Simulation summary

N incorporated on the O sublattice in stishovite (silica) (No. 136) (+1% equibiaxial strain parallel to (001), N doping level 12.5%) was studied in PBEsol (remark: doubtful), where its largest on-site spin moment equals 0.546 Bohr magnetons.
Ta2Nb3VN6 (P3) was studied in MACE-MPA-0 (machine-learned potential), where its volume equals 11.1 Å³/atom.
Within LDA, the (10-10) surface of RuNiSi (P-62m) (17.3 Å film) is found to have a work function Φ of 5.08 eV.
Within PBE, a neutral N vacancy (next to 1 Al) in In2GaAlN4 (Pm) (32-atom cell, from the pure elements) is found to have a ΔEf of 1.96 eV.
The (010) surface plane of KLiAu₂S₂ (No. 38) (14.7 Å thick film) was studied in PBE (remark: doubtful: the cells may differ in a second way, such as a distortion that only some of them made, so their differences needn't come from the stated change), where its average nearest-neighbor distance equals 2.479 Å, its z_max − z_min of the slab's atomic positions equals 13.87 Å and its shortest interatomic distance equals 2.306 Å.
Within PBE+D3(BJ), a sheet of Bi2SSeTe (R3m) (1 layer) (remark: doubtful) is found to have an electron affinity χ of 4.93 eV.
Pb incorporated on the Sn sublattice in CuSnF₆ (No. 2) (1 of 4 replaced) was studied in r2SCAN, where its total magnetic moment per cell equals 4 Bohr magnetons and its largest on-site spin moment equals 0.842 Bohr magnetons.
N incorporated on the C sublattice (site 6 of 6) in SnSi₅C₆ (No. 156) (N doping level: 16.7%) was studied in PBE+D3(BJ) (remark: doubtful: the moment doesn't fit the electron count, so bands are partly filled on this k-mesh), where its total magnetic moment per cell equals 0.882 Bohr magnetons and its largest on-site spin moment equals 0.367 Bohr magnetons.
Mg incorporated on the In sublattice in antiperovskite Ti₃InC (Mg doping level: 12.5%) was studied in PBEsol, where its electronic density of states near the Fermi level (within about 0.4 eV) equals 0.690 states/eV per atom.
Within r²SCAN+D3(BJ), NbZrS₂Te₂ (No. 10) is found to have a cell length a of 6.313 Å, a b lattice parameter of 3.612 Å, a lattice parameter c of 6.518 Å, a density ρ of 5.654 g/cm³, an average nearest-neighbor distance of 2.609 Å and an angle between the a and c axes of the conventional cell of 95.83 °.
Within PBEsol, CrW₃C₂N₂ (No. 42) (with -2.4% equibiaxial strain parallel to (001) in the ordered crystal's frame) is found to have an electronic density of states near the Fermi level (within about 0.4 eV) of 0.356 states/eV per atom.
The (100) surface plane of Al₃In (No. 139) (4.2 Å thick film) was studied in r2SCAN, where its work function Φ equals 4.44 eV.
The (100) surface plane of HfNi₂Si₂ (No. 139) (3.7 Å thick film) was studied in PBE, where its work function Φ equals 4.40 eV.
The (001) surface plane of monoclinic zinc tungstate (5.0 Å thick film) was studied in HSE06, where its electron affinity χ equals 3.57 eV.
Within RPBE, SnSi₇C₈ (No. 216) is found to have a hole effective mass (harmonic mean over directions) of 0.675 m_0.
Within PBE+D3(BJ), an ultrathin sheet of titanium trisulfide (No. 11) (1 monolayer) is found to have a cleavage energy Ecl of 0.46 J/m2.
The (100) surface plane of TiGaSb (No. 43) (6.6 Å thick film) was studied in PET-OMat-S (machine-learned potential), where its specific surface energy equals 1.08 J/m2.
An ultrathin sheet of 3R-molybdenum disulfide (5 monolayers) was studied in HSE06@PBE, where its theoretical band-gap energy equals 1.30 eV.
A neutral Ni vacancy (site 1 of 2) in SbNi2AlO6 (R3) (40-atom cell, from the pure elements) was studied in PBEsol (remark: doubtful: it includes the strain energy of another functional's geometry), where its ΔEf equals 1.19 eV.
Within PBE, NiAs-type titanium arsenide (No. 194) is found to have an electronic density of states near the Fermi level (within about 0.4 eV) of 0.746 states/eV per atom.
Al substituting for Si in YNi2Si2 (I4/mmm) (1 in 10) was studied in MS2 (remark: doubtful: it includes the strain energy of another functional's geometry), where its substitutional energy equals 0.63 eV.
Within PBE, a thin (110)-oriented layer of indium antimonide (~9 Å thick, outermost Sb replaced by P) is found to have an electron affinity χ of 4.29 eV.
The (11-20) surface plane of Si₂GeSn (No. 156) (4.1-Å-thick slab passivated with hydrogen) was studied in PBEsol (remark: doubtful: it includes the strain energy of another functional's geometry), where its surface formation energy with respect to the bulk and H₂ molecules equals 0.224 J/m2.
SnPt₃S₂Se₆ (No. 10) was studied in PBE+D3(BJ), where its cell length a equals 5.165 Å, its b lattice parameter equals 3.732 Å, its lattice parameter c equals 12.93 Å, its density ρ equals 8.273 g/cm³, its average nearest-neighbor distance equals 2.487 Å and its angle between the a and c axes of the conventional cell equals 90.53 °.
Al₃InP₂Sb₂ (No. 1) was studied in PBE+rVV10L, where its theoretical largest eigenvalue gap in the neighborhood of the Fermi level equals 0.788 eV and its theoretical gap between the highest occupied and lowest unoccupied levels equals 0.788 eV.
Within PBEsol, the (001) surface of ramsdellite MnO2 (Pnma) (9.3 Å film) (remark: not the ground state) is found to have a largest on-site spin moment of 2.803 Bohr magnetons.
In₂Al₃GaSb₂As₄ (No. 5) was studied in PET-OMAD-S+D3(BJ) (machine-learned potential), where its volume equals 25.6 Å³/atom.
The (100) surface plane of HgLiTe (No. 62) (15.7 Å thick film) was studied in PBE (remark: doubtful: the cells may differ in a second way, such as a distortion that only some of them made, so their differences needn't come from the stated change), where its electronic density of states near the Fermi level (within about 0.2 eV) equals 0.266 states/eV per atom.
Within rigid-ion Morse (force field), zinc metasilicate (No. 12) (remark: doubtful: it relaxed to a cell whose proportions differ from the given one's by over 8%) is found to have a volume of 10.8 Å³/atom. Experiment gives ZnSiO3 (C2/c) a volume of 11.05 Å³/atom (diffraction).
The neutral Ga vacancy in GaAlN₂ (No. 156) (periodic cell with 36 atoms) was studied in HSE06@PBE, where its theoretical largest eigenvalue gap in the neighborhood of the Fermi level equals 2.255 eV, its theoretical gap between the highest occupied and lowest unoccupied levels equals 0.573 eV, its total magnetic moment per cell equals 2.999 Bohr magnetons and its largest on-site spin moment equals 0.221 Bohr magnetons.
Si₂CGe (No. 186) was studied in PBE, where its cell length a equals 3.455 Å and its lattice parameter c equals 11.92 Å.
An ultrathin sheet of AuCuO₄F₂ (No. 5) (1 monolayer) was studied in PBE+D3(BJ), where its average nearest-neighbor distance equals 1.631 Å, its distance between the outermost atomic planes equals 2.129 Å, its cell length a equals 3.801 Å and its b lattice parameter equals 6.676 Å.